Simulation summary

Experimentally, PbO (Pbcm) has a formation enthalpy of -217.8 kJ/mol (298.15 K, yellow form). β-PbO was studied in r²SCAN+rVV10, where its formation energy equals -1.27 eV per atom.
Cs2 Li2 O4 Si1 in P-1 was studied in r2SCAN, where its formation energy equals -2.37 eV per atom.
In5 Pt1 Tb1 in P4/mmm was studied in r2SCAN, where its formation energy equals -0.56 eV per atom.
Experiment gives Li3BN2 (P42/mnm) a formation enthalpy of -534.5 kJ/mol, or -0.9233 eV/atom (high-temperature oxide melt drop solution calorimetry). Within r2SCAN, β-Li3BN2 is found to have a formation energy of -0.96 eV per atom.